DFT results

Crystal  Symmetry  Case  Method  Remark  Result  measured
trigonal lutetium indium gallium oxide (LuInGa2O6)  P-3m1  on the lattice of ScInGa2O6  PBEsol  -  C44 100.9 GPa; Poisson's ratio (Hill) 0.331; longitudinal acoustic velocity (polycrystalline average) 6.479 km/s; transverse wave speed cT in a polycrystalline solid 3.260 km/s; Debye characteristic temperature from elastic data 485.3 K  -
hexagonal thallium silver selenide (Tl5AgSe3)  P-62m  -  PBE  -  V/N 33 A^3/atom  -
orthorhombic lead bromide (PbBr2)  Cmce  +1% biaxial strain in the (001) plane, other dimensions held  LDA  -  energy relative to the unstrained structure 0.955 meV/atom; ⟨σ∥⟩ (tension positive) 0.450 GPa  -
VPtSe4  P2/m  -  LDA  -  theoretical band gap 0.0 eV  -
BrNZn2  -  nanosheet, on the lattice of Zn2NCl  PW91  doubtful  electron affinity 3.5 eV  -
orthorhombic intermetallic NbMo  Cmmm  +5.4% shear strain between [010] and [001]  MACE-MPA-0 (machine-learned potential)  -  energy relative to the unstrained structure 20.34 meV/atom; σ_shear 7.021 GPa  -
trigonal ReS3SeW  P3m1  on the lattice of TiReS3Se  PBE+D3(BJ)  -  average nearest-neighbor distance 2.429 angstrom; avg. NN distance at the W site (6 neighbors) 2.487 angstrom  -
Ni2In-type Mn2Sn  -  -1% uniaxial strain along [1-100]  PET-OMat-S (machine-learned potential)  -  V/N 16 A^3/atom  unstrained Mn2Sn (P63/mmc): volume 15.23 Å³/atom (diffraction)
hexagonal aluminum phosphide (AlP)  P63mc  on the lattice of AlAs  PET-OMAD-S (machine-learned potential)  -  Hill-averaged shear modulus GH 40.13 GPa; Young's modulus E in the Hill approximation 95.40 GPa; C11 108.8 GPa; C12 27.90 GPa; C13 17.16 GPa; C33 117.8 GPa  -
orthorhombic Ge3O8Si  Cmmm  +1.5% biaxial strain in the (001) plane, other dimensions held  TASK  -  conduction-band effective mass 0.32 m_0  -
hexagonal AsCuF3Li4  P6/mmm  at 4.5 GPa  WC  -  V/N 11 A^3/atom  -
SrSiCO  P3m1  -  LDA  -  DOS within ~0.2 eV of EF 0.926 states/eV per atom; average Fermi velocity 1.524 10⁵ m/s  -
BiCl3  -  sheet, +1.6% uniaxial strain in its plane, at right angles to a shortest lattice vector, other dimensions held  LDA  -  conduction-band effective mass 0.72 m_0  -
Sn2S3Se  Imm2  -1.2% uniaxial strain along [100]  PET-OMAD-S (machine-learned potential)  -  V/N 24 A^3/atom  -
tetragonal GeS2Sn4Te3  I4mm  at 0.5 GPa  WC  -  V/N 28 A^3/atom  -
trigonal yttrium scandium nitride (YScN2)  P3m1  -  MACE-MPA-0 (machine-learned potential)  -  lowest optical-branch frequency at the BZ center (negative for an imaginary mode) 87.53 cm⁻¹  -
TaGeSi  Fdd2  +1.5% uniaxial strain along [100]  SCAN  -  DOS within ~0.2 eV of EF 0.282 states/eV per atom  -
orthorhombic CN2NbTa2  Amm2  -  PBE  -  a-axis lattice constant 2.929 angstrom; lattice parameter b 9.226 angstrom; c 5.227 angstrom; density ρ 11.63 g/cm³; average nearest-neighbor distance 2.105 angstrom  -
orthorhombic BaI2  Pnma  +1.5% uniaxial strain along [100]  PBE  -  energy relative to the unstrained structure 0.595 meV/atom; uniaxial normal stress (compression negative) 0.289 GPa  -
monoclinic intermetallic W7Mo  C2/m  -  GFN1-xTB (tight binding)  -  V/N 17 A^3/atom  -
Sn5Ge3  P-43m  -  LDA  -  V/N 29 A^3/atom  -
cubic tin arsenide (Sn3As4)  P-43m  -  PBEsol+D3(BJ)  -  V/N 26 A^3/atom  -
hexagonal Ge3N8Sn3  P-6  -  r2SCAN  -  theoretical band gap 1.2 eV  -
hexagonal molybdenum zirconium sulfide (Mo3ZrS8)  P-6m2  -  r²SCAN+D3(BJ)  -  formation energy from the elements -1.1 eV atom⁻¹  -
hexagonal Co6Ge3Si3Zr  P-6m2  at 1.5 GPa  r2SCAN  -  DOS within ~0.4 eV of EF 0.554 states/eV per atom  -
tetragonal manganese gold zinc nitride (Mn6AuZnN2)  P4/mmm  -  SevenNet-0 (machine-learned potential)  -  C44 27.90 GPa  -
monoclinic GeSiTiZr  Pm  -  LDA  -  a-axis lattice constant 5.151 angstrom; lattice parameter b 3.708 angstrom; c 6.749 angstrom; density ρ 6.179 g/cm³; average nearest-neighbor distance 2.553 angstrom; ∠(a, c) of the conventional cell 90.94 °  -
rhombohedral Al4AsNP2  R3m  -  LDA  doubtful: it includes the strain energy of another functional's geometry  formation energy from the elements -0.6 eV atom⁻¹  -
orthorhombic AsCrO4  Cmcm  -  r2SCAN  not the ground state  conduction-band effective mass 0.66 m_0  -
rhombohedral intermetallic CoCu2Al  R-3m  -  PBEsol  -  V/N 12 A^3/atom  -
r-BN  R3m  -  LDA  -  C33 42.09 GPa; C44 8.06 GPa  -
gallium selenide (GaSe)  -  nanosheet, +1.2% biaxial strain in its plane  HSE06@PBE  -  theoretical band gap 2.7 eV  -